[Stillinger-Weber (force field)] Cd₃STe₂ (Imm2): volume = 30.7 Å3/atom
[HSE06+D3] Ga₃AlSe₂S₂ (P3m1), +1.2% strain applied along the [11̄00] axis: volume = 23.8 Å3/atom
[SCAN] potassium lanthanum hafnium oxide (KLaHf₂O₆) (Amm2): volume = 13.6 Å3/atom
[PBEsol] intermetallic BaRh₃Zn₂ (P6/mmm), (0001) in-plane biaxial strain of -1.2%: volume = 17.5 Å3/atom
[MEAM (force field)] Mn3Co2Ni7 (Pmmm): volume = 11.3 Å3/atom
[PET-MAD-S 1.6 (machine-learned potential)] intermetallic ZrTi₂Mo (P4/mmm): volume = 18.3 Å3/atom
[PBEsol] SmCo3B2 (P6/mmm): volume = 10.6 Å3/atom; vs measured: volume 11.29 Å³/atom (diffraction)
[r2SCAN] Zn2CdS3 (Cmc21): volume = 21.3 Å3/atom
[PBEsol] Y2Mn3RuSi4 (P-4m2): volume = 15.5 Å3/atom
[rev-vdW-DF2] HfTaS₂Se₂ (C2/m), (100) in-plane biaxial strain of -0.75%: volume = 21.7 Å3/atom
[PBEsol] In5N2Sb3 (Imm2), +1.6% uniaxial strain along [010]: volume = 23.1 Å3/atom
[PBEsol] Ag₂HgSnS₂Se₂ (P1), P1 ordered phase, 67% dissimilar pairs: volume = 25.6 Å3/atom
[PBEsol] intermetallic Ga₅Sn₃ (P4/mmm): volume = 21.0 Å3/atom
[r2SCAN] intermetallic CrNi₃ (Pmmm), (001) in-plane biaxial strain of +0.5%: volume = 11.1 Å3/atom
[PBEsol] intermetallic CaAuBi (P6₃/mmc), at 8 gigapascals (remark: doubtful: it relaxed to a cell whose proportions differ from the given one's by over 8%): volume = 22.5 Å3/atom; vs measured: CaAuBi (F-43m) at ambient pressure: volume 26.80 Å³/atom (diffraction)
[PBEsol] Pd5PbAs (P4/mmm): volume = 16.4 Å3/atom